First-principles data

formula  symmetry  functional  volume [Å³ per atom]  observed
cubic hafnium silicate (HfSiO₄)  F4̄3m, #216  SevenNet-l3i5 (machine-learned potential)  23.4  HfSiO4 (I41/amd): volume 10.73 Å³/atom (diffraction)